Computed values

- CaO2 (C2/c): r2SCAN (remark: without LO-TO splitting) maximum zone-center phonon frequency (no LO-TO splitting) 892 cm^-1
- BaPdS2O6 (C2/c): r2SCAN (remark: without LO-TO splitting) maximum zone-center phonon frequency (no LO-TO splitting) 1013 cm^-1
- TaNiGe2 (P4/mmm): PBEsol (remark: without LO-TO splitting) maximum zone-center phonon frequency (no LO-TO splitting) 198 cm^-1
- Li2CaSi (F-43m): PBEsol (remark: without LO-TO splitting) maximum zone-center phonon frequency (no LO-TO splitting) 324 cm^-1
- MoPt2Au (P4/mmm), in the unit cell of MoPt2Cu: EAM (force field) (remark: without LO-TO splitting) maximum zone-center phonon frequency (no LO-TO splitting) 221 cm^-1
- MgSnO3 (R32): PET-OMAD-S (machine-learned potential) (remark: without LO-TO splitting) maximum zone-center phonon frequency (no LO-TO splitting) 629 cm^-1
- Mg5Sn3Se8 (R-3m): r2SCAN (remark: without LO-TO splitting) maximum zone-center phonon frequency (no LO-TO splitting) 250 cm^-1
- Hg7Se6Te (R3m), under an applied pressure of 0.5 GPa: SevenNet-0+D3(BJ) (machine-learned potential) (remark: without LO-TO splitting) maximum zone-center phonon frequency (no LO-TO splitting) 174 cm^-1
- Cs4Cd2SnSi (Amm2), in the unit cell of Cs4Zn2SnSi: HSE06 (remark: without LO-TO splitting) maximum zone-center phonon frequency (no LO-TO splitting) 298 cm^-1
- BaBi2Al2O7 (R32): MACE-MPA-0 (machine-learned potential) (remark: without LO-TO splitting) maximum zone-center phonon frequency (no LO-TO splitting) 870 cm^-1
- Ge5SSe3Te (R3m): PBEsol (remark: doubtful: it relaxed to a cell whose proportions differ from the given one's by over 8%; without LO-TO splitting) maximum zone-center phonon frequency (no LO-TO splitting) 234 cm^-1
- Li2CuAsS4 (I-42m): LDA (remark: without LO-TO splitting) maximum zone-center phonon frequency (no LO-TO splitting) 445 cm^-1
- InAlB2P4 (Pmm2), under an applied pressure of 7.5 GPa: r2SCAN (remark: without LO-TO splitting) maximum zone-center phonon frequency (no LO-TO splitting) 695 cm^-1
- InAlBP3 (P3m1), on the lattice of InAlBAs3: r2SCAN (remark: without LO-TO splitting) maximum zone-center phonon frequency (no LO-TO splitting) 648 cm^-1
- Sc4InAl (P-6m2), +4.5% shear, axes [0001] and [1-100]: HSE06 (remark: without LO-TO splitting) maximum zone-center phonon frequency (no LO-TO splitting) 283 cm^-1
- B4PAsSb2 (Pmm2), under an applied pressure of 6 GPa: PBEsol (remark: doubtful: the smearing may have much effect on the result; without LO-TO splitting) maximum zone-center phonon frequency (no LO-TO splitting) 725 cm^-1
- BaSrF2 (R-3m), -1.5% isotropic strain within the (0001) plane: BLYP (remark: without LO-TO splitting) maximum zone-center phonon frequency (no LO-TO splitting) 271 cm^-1
- hexagonal Pd2Ge (P-62m): PBEsol (remark: without LO-TO splitting) maximum zone-center phonon frequency (no LO-TO splitting) 241 cm^-1
- BaMgPd2Ag2 (P-3m1): HSE06 (remark: without LO-TO splitting) maximum zone-center phonon frequency (no LO-TO splitting) 180 cm^-1
- HfTi2C3 (P3m1): PBEsol (remark: without LO-TO splitting) maximum zone-center phonon frequency (no LO-TO splitting) 681 cm^-1
- Ag2Al2STeSe2 (C2), +0.5% biaxial strain in the (001) plane: PBEsol (remark: without LO-TO splitting) maximum zone-center phonon frequency (no LO-TO splitting) 401 cm^-1
- ScRuCo2C (P4/mmm), +2% biaxial (001) strain at constant perpendicular cell length: HSE06 (remark: doubtful; without LO-TO splitting) maximum zone-center phonon frequency (no LO-TO splitting) 573 cm^-1
- Ni3InSnSe2 (R-3m): PBEsol (remark: without LO-TO splitting) maximum zone-center phonon frequency (no LO-TO splitting) 330 cm^-1
- MnSiO3 (Pmma): rVV10 (remark: not the ground state; without LO-TO splitting) maximum zone-center phonon frequency (no LO-TO splitting) 1011 cm^-1
- HfZrW2V4Ge4 (I4mm): PBEsol (remark: without LO-TO splitting) maximum zone-center phonon frequency (no LO-TO splitting) 328 cm^-1
- Li2CaTiO4 (I-42m): BEEF-vdW (remark: without LO-TO splitting) maximum zone-center phonon frequency (no LO-TO splitting) 696 cm^-1
- Cr2Tl (I4/mmm): PBEsol (remark: without LO-TO splitting) maximum zone-center phonon frequency (no LO-TO splitting) 334 cm^-1
- Ag3Pt4Zn (I4/mmm), on the lattice of Mg3Pt4Zn: PET-OMAD-S (machine-learned potential) (remark: without LO-TO splitting) maximum zone-center phonon frequency (no LO-TO splitting) 227 cm^-1
- Cd3ZnO4 (P-43m): MACE-MPA-0+D3(BJ) (machine-learned potential) (remark: without LO-TO splitting) maximum zone-center phonon frequency (no LO-TO splitting) 490 cm^-1
- LaNi2Ga (R-3m): PBEsol (remark: without LO-TO splitting) maximum zone-center phonon frequency (no LO-TO splitting) 250 cm^-1
- Zn3SSe2 (I-4m2): r2SCAN (remark: without LO-TO splitting) maximum zone-center phonon frequency (no LO-TO splitting) 297 cm^-1
- scheelite LuVO4, +2.4% isotropic strain within the (110) plane: PBEsol (remark: without LO-TO splitting) maximum zone-center phonon frequency (no LO-TO splitting) 831 cm^-1 [measured: unstrained LuVO4 (I41/a): highest zone-centre phonon = 830 cm⁻¹ (Raman)]